Simulation summary

Within r²SCAN, Ga2Al3As5 (space group Cm) is found to have a calculated maximum gap around the Fermi energy of 1.466 eV and a calculated electronic gap between occupied and empty levels of 1.466 eV.
CaAl2PbSi (space group P3m1) was studied in LDA, where its density of states N(E) averaged over approximately EF ± 0.2 eV equals 0.245 states/eV per atom.
A (1 1 0)-oriented surface of bcc molybdenum (11.1 Å thick film) was studied in LDA, where its electron work function equals 4.79 eV. When the (110) surface of Mo (Im-3m) is measured, the work function is 4.95 eV ((110) face).
A (10-10)-oriented surface of Fe3Co3NiPd2 (space group P31m) (7.7 Å thick film) was studied in GGA-PBEsol (remark: doubtful), where its magnetization M equals 1.65 μ_B/atom.
A (0 0 1)-oriented surface of rock-salt indium(III) nitride (space group Fm-3m) (4.7 Å thick film) was studied in PBE+D3 (remark: doubtful), where its density of states N(E) averaged over approximately EF ± 0.2 eV equals 0.118 states/eV per atom.
Within GGA-PBE, a (11-20)-oriented surface of Li2NbBiO6 (space group R-3) (7.9 Å thick film) is found to have an electron affinity χ of 6.09 eV.
Within PBE0@PBE, a (1 0 0)-oriented surface of Cs3BrI2 (space group Cmmm) (6.3 Å thick film) is found to have a calculated E_gap of 5.03 eV.
Within LDA, a (10-10)-oriented surface of Ga2InN3 (space group P-3m1) (8.0 Å thick film) is found to have a calculated E_gap of 0.00 eV.
Within PBE+D3(BJ), a (1 0 0)-oriented surface of In2AsSb (space group Pmn2_1) (4.5 Å thick film) is found to have a valence band maximum below the vacuum level of 4.90 eV.
A15 Mo3Ga (space group Pm-3n) was studied in r²SCAN, where its unit-cell edge length a equals 4.945 Å. As measured, Mo3Ga (Pm-3n) has a = 4.943 Å (β-W type).
A (0 0 1)-oriented surface of rutile (titania) (5.8 Å thick film) was studied in GGA-PBE (remark: doubtful: it includes the strain energy of another functional's geometry), where its E_surf equals 0.91 J/m^2. Experimentally, TiO2 (rutile, P42/mnm) has a mean surface energy of 2.2 J/m² (surface enthalpy).
Within PET-OMAD-S (machine-learned potential), Se substituting for Te (next to 3 Pt) in PtPdTe4 (space group P-3m1) (1 in 16) is found to have a substitutional energy of 0.12 eV.
A (11-20)-oriented surface of Nb2CN (space group P-6m2) (8.9 Å thick film) was studied in GGA-PBE, where its density of states N(E) averaged over approximately EF ± 0.2 eV equals 0.653 states/eV per atom.
Within HSE, neutral V_P in B3 aluminium phosphide (54-site supercell) (remark: doubtful) is found to have a net spin magnetization integrated over the cell of 1 μ_B.
Within PET-OMAD-S+D3(BJ) (machine-learned potential), a (11-20)-oriented surface of InAl2P3 (space group P3m1) (7.9 Å thick film) is found to have an E_surf of 1.13 J/m^2.
Within SevenNet-0 (machine-learned potential), In substituting for Mg in spinel MgRh2O4 (space group Fd-3m) (1 in 8) is found to have a substitutional energy of 2.55 eV.